Computed values

CoFe₃ [P4/mmm, no. 123], (110) slab, 7.9 Å film / DFT-PBEsol / net moment: 2.36 μB/atom
dhcp cobalt metal, (0001) slab, 9.9 Å film / DFT-PBE / net moment: 1.61 μB/atom
CsCl-type AlFe, (110) slab, 4.0 Å film / DFT (LDA) / net moment: 0.93 μB/atom
VFeB2 [Amm2] / DFT-PBE / net moment: 0.44 μB/atom
Ru2CoNi [Pmmm], (110) surface, 8.4 Å film / DFT-PBE (remark: doubtful) / net moment: 0.35 μB/atom
AuCo₃ [Pm3̄m, no. 221], (111) slab, 8.4 Å film / DFT (LDA) / net moment: 1.28 μB/atom
V2RuIrO8 [P2/m] / DFT (LDA) / net moment: 0.02 μB/atom
CSTl₂V [P6̄m2, no. 187], (112̄0) slab, 5.1 Å film / r2SCAN+rVV10 (remark: doubtful) / net moment: 0.20 μB/atom
hexagonal perovskite rubidium nickel trichloride / rVV10+U / net moment: 0.40 μB/atom
chromium thiobromide [Pmmn, no. 59], sheet, 2 layers / rVV10 / net moment: 1.00 μB/atom
FeNi [R3̄m, no. 166] / WC / net moment: 1.55 μB/atom; vs lab value: Fe0.5Ni0.5 (alloy, Fm-3m): saturation moment per atom = 1.69 μB (experimental value quoted from Swartzendruber et al.)
orthorhombic yttrium orthochromite / DFT (LDA) (remark: not the ground state) / net moment: 0.60 μB/atom
MnTe, (110) film, about 10 Å thick / DFT-PBEsol (remark: not the ground state) / net moment: 2.16 μB/atom
MnAl12 [Im-3], (001) surface, 3.7 Å film / DFT-PBEsol / net moment: 0.19 μB/atom
dicobalt boride [I4/mcm, no. 140], (101) slab, 6.4 Å film / DFT-PBE / net moment: 0.74 μB/atom
CoNi₃Pd₃V [P4̄m2, no. 115] / vdW-DF-cx (remark: doubtful) / net moment: 0.39 μB/atom